Computed values

Task: estimate the r²SCAN+D3(BJ)-ATM result for InGa3O6 (R-3, #148).
Answer: calculated band gap 2.87 eV
In the lab, (In0.25Ga0.75)2O3 (alloy) shows a band gap of 4.55 eV (PLD film).

Q: What does HSE06@PBE give for Sn3Ge3Si6N16 (P1, #1)?
A: The calculated band gap is 4.04 eV.

Q: What does WC give for LiNbO3-type MgSiO3 (biaxial ε∥ = -2.4%, (0001) plane)?
A: The calculated band gap is 5.42 eV.
In experiments on unstrained MgSiO3 (enstatite, Pbca), the band gap is 8.8 eV (300 K, normal-incidence specular reflectance).

Task: estimate the GW (G0W0@PBE) result for SnGeO4 (I-4m2, #119) (+2.4% strain along [001], no Poisson relaxation).
Answer: calculated band gap 2.16 eV

Q: What does HSE06@PBE give for WZ InP (biaxial ε∥ = -3%, (11-20) plane)?
A: The calculated band gap is 1.54 eV.
When InP (P63mc) is measured, the band gap is 1.42 eV (nanostructure, 300 K, photoluminescence).

Task: estimate the r2SCAN meta-GGA result for ScAlN2 (C2/m, #12) (biaxial ε∥ = +0.8%, (010) plane).
Answer: calculated band gap 1.21 eV

Task: estimate the SCAN result for SnGeSi2O8 (Pmmm, #47) ([010] axis strained uniaxially by +0.5%).
Answer: calculated band gap 2.92 eV

Task: estimate the PW91 result for NaNbO2 (P3m1, #156).
Answer: calculated band gap 0.00 eV

Q: What does HSE06 hybrid DFT give for CuInC2O6 (R-3, #148) (external pressure of 4.5 GPa)?
A: The calculated band gap is 2.11 eV.

Q: What does HSE06 hybrid DFT give for Cd3ZnTe2Se2 (Pm) (-2.25% biaxial strain in the (001) plane)?
A: The calculated band gap is 1.34 eV.

Task: estimate the GW (G0W0@PBEsol) result for MoSeTe (R3m, #160) (biaxial ε∥ = -2.4%, (0001) plane).
Answer: calculated band gap 0.96 eV

Task: estimate the PW91 result for a sheet of GeBiSbSe4.
Answer: calculated band gap 0.79 eV

Q: What does MS2 give for an atomically thin sheet of Mo2Se3S?
A: The calculated band gap is 1.48 eV.

Q: What does HSE06@PBE give for GaAl5As6 (P3m1, #156) (constrained to the GaAl5P6 lattice)?
A: The calculated band gap is 1.82 eV.

Q: What does r2SCAN meta-GGA give for PdNiSi2 (Pmn21) (-0.5% uniaxial strain along [001])?
A: The calculated band gap is 0.00 eV.

Q: What does DFT (PBE) give for cubic CsGeI3 (Pm-3m, #221)?
A: The calculated band gap is 0.32 eV.
When CsGeI3 (R3m) is measured, the band gap is 1.63 eV.

Task: estimate the GW (G0W0@PBE) result for zinc-blende AlP (F-43m) (+2.4% biaxial strain in the (110) plane).
Answer: calculated band gap 2.18 eV
In the lab, unstrained AlP (F-43m) shows a band gap of 2.45 eV (300 K, indirect).

Q: What does HSE06@PBE give for Li2TaNbO6 (R3, #146) (under biaxial strain of +2.25% in the (0001) plane, other dimensions fixed)?
A: The calculated band gap is 5.37 eV.

Task: estimate the PBE+D3 result for an atomically thin sheet of In2STe2.
Answer: calculated band gap 0.00 eV

Task: estimate the HSEsol result for LiF2 (Cmce, #64).
Answer: calculated band gap 0.00 eV

Q: What does GLLB-SC give for BaAl2HfO6 (R32) (at 4 GPa)?
A: The calculated band gap is 5.78 eV.

Q: What does HSE06 hybrid DFT give for ceria (CeO2) (Fm-3m) (-2% uniaxial strain along [110])?
A: The calculated band gap is 3.46 eV.
In experiments on unstrained CeO2 (cubic, Fm-3m), the band gap is 3.2 eV.

Task: estimate the GW (G0W0@PBE) result for BN (Fm-3m, #225).
Answer: calculated band gap 1.64 eV
In the lab, BN (hexagonal, P63/mmc) shows a band gap of 5.97 eV (bulk).

Q: What does r²SCAN+D3(BJ) give for Al2CS (R3m, #160) (under biaxial strain of -3% in the (0001) plane, other dimensions fixed)?
A: The calculated band gap is 1.03 eV.

Q: What does DFT (PBE) give for cubic SrSnO3 (Pm-3m, #221)?
A: The calculated band gap is 1.15 eV.
Measurements on SrSnO3 (Pnma) find a band gap of 3.9 eV (powder, 295 K, UV-Vis-NIR reflectance).

Q: What does GLLB-SC give for Ca2H3PO6 (P-62m, #189) (+3.6% strain along [0001], no Poisson relaxation)?
A: The calculated band gap is 4.40 eV.

Task: estimate the DFT (PBE) result for MgZn3O4 (P1) (Cm order with 42% unlike pairs).
Answer: calculated band gap 1.26 eV
Measurements on MgZn3O4 (alloy, P63mc) find a band gap of 3.83 eV (film, optical absorption).

Q: What does DFT (PBE) give for PdZnP4 (Pc) (-1% uniaxial strain along [001])?
A: The calculated band gap is 0.43 eV.

Task: estimate the HSE06@PBE result for Pb2AlTaO6 (P4/mmm, #123).
Answer: calculated band gap 2.82 eV

Task: estimate the PBE0@PBE result for B4 ZnO ([0001] axis strained uniaxially by -1%).
Answer: calculated band gap 3.19 eV
When unstrained ZnO (P63mc) is measured, the band gap is 3.2 eV (300 K).

Q: What does DFT-LDA give for PbTeO3 (P21/m, #11) (+2% strain along [010], no Poisson relaxation)?
A: The calculated band gap is 2.47 eV.

Task: estimate the r²SCAN+rVV10 result for PbSn4S5 (I4/mmm) (on the lattice of PbSn4Se5).
Answer: calculated band gap 0.24 eV